{"compound": "tantalum vanadium carbide Ta2VC3", "space_group": "Immm", "system": "(100)-plane biaxial strain: +1.5%", "method": "RPBE", "near-Fermi-level density of states (DOS, window half-width ≈ 0.2 eV) [states/eV per atom]": 0.426}
{"compound": "InBPBi", "space_group": "Pmm2", "method": "MACE-MPA-0 (machine-learned potential)", "remark": "doubtful: it relaxed to a cell whose proportions differ from the given one's by over 8%; without LO-TO splitting", "highest-frequency Γ mode without LO–TO splitting [1/cm]": 524}
{"compound": "ZrTe2I2", "system": "2D form", "method": "SevenNet-l3i5+D3(BJ) (machine-learned potential)", "formation energy [eV/atom]": -0.79}
{"compound": "Ta4CN", "space_group": "P312", "system": "(11-20)-plane biaxial strain: +0.8%", "method": "DFT (PBEsol)", "lattice parameter along the a axis [angstrom]": 5.338, "lattice parameter c [angstrom]": 9.903, "density ρ [g/cm³]": 15.40, "mean nearest-neighbour distance [angstrom]": 2.154, "minimum distance from Ta to its nearest neighbors [angstrom]": 2.150, "longest Ta–neighbour distance in the first coordination sphere [angstrom]": 2.176}
{"compound": "Bi5SbSeTe8", "system": "2D form, ε_biax = +2% in plane", "method": "MS2", "calculated Eg (direct) [eV]": 0.952}
{"compound": "lithium bismuth niobium oxide Li2BiNbO6", "space_group": "Amm2", "system": "uniaxial [010] strain of -3%", "method": "DFT (PBEsol)", "strain energy [meV per atom]": 3.584, "σ_uniaxial (tensile > 0) [GPa]": -2.593}
{"compound": "SnZnO2", "space_group": "P3m1", "method": "DFT (PBEsol)", "density ρ [g/cm³]": 6.058, "mean nearest-neighbour distance [angstrom]": 2.062, "lattice parameter along the a axis [angstrom]": 3.295, "lattice parameter c [angstrom]": 18.90, "mean distance between the tin site and the 4 closest atoms [angstrom]": 2.336}
{"compound": "hafnium zirconium sulfide Hf2ZrS6", "space_group": "R-3", "system": "(0001)-plane biaxial strain: -1%", "method": "HSE06@PBE", "calculated Eg (direct) [eV]": 2.376}
{"compound": "SnSiO4", "space_group": "Cmmm", "method": "DFT (PBE)", "remark": "without LO-TO splitting", "highest-frequency Γ mode without LO–TO splitting [1/cm]": 802}
{"compound": "tantalum aluminum carbide Ta3AlC", "space_group": "Pm-3m", "method": "DFT (PBEsol)", "atomic volume [Å^3/atom]": 15.4}
{"compound": "tin magnesium oxide SnMgO2", "system": "2D form, uniaxial strain of -3% parallel to the shortest primitive vector", "method": "r2SCAN meta-GGA", "remark": "doubtful", "IP [eV]": 3.52}
{"compound": "indium gallium phosphide In5GaP6", "space_group": "P-4m2", "system": "uniaxially strained by +2% along [001], zero transverse strain", "method": "DFT (PBEsol)", "mean nearest-neighbour distance [angstrom]": 2.518, "minimum distance from Ga to its nearest neighbors [angstrom]": 2.424, "longest Ga–neighbour distance in the first coordination sphere [angstrom]": 2.424}
{"compound": "Li3Na3Cl4I2", "space_group": "P2/m", "system": "(100)-plane biaxial strain: +3%", "method": "DFT (PBEsol)", "harmonic average of the effective mass of holes over crystal directions [m_0]": 0.602, "strain energy [meV per atom]": 4.748, "average in-plane stress (σxx + σyy)/2 (tensile > 0) [GPa]": 1.240}
{"compound": "wurtzite ZnS", "space_group": "P63mc", "method": "PET-OMat-S (machine-learned potential)", "atomic volume [Å^3/atom]": 20.2, "observed": "volume 19.81 Å³/atom (diffraction)"}
{"compound": "Ta-Mo-Co compound Ta2Mo3Co3", "space_group": "Amm2", "method": "DFT (PBE)", "atomic volume [Å^3/atom]": 14.6}
{"compound": "D022 Ni3V", "space_group": "I4/mmm", "system": "at 4 GPa", "method": "DFT (PBE)", "resistivity–mean free path product in the basal plane [10⁻¹⁶ Ω m²]": 11.80, "out-of-plane (c-axis) ρλ product [10⁻¹⁶ Ω m²]": 12.05}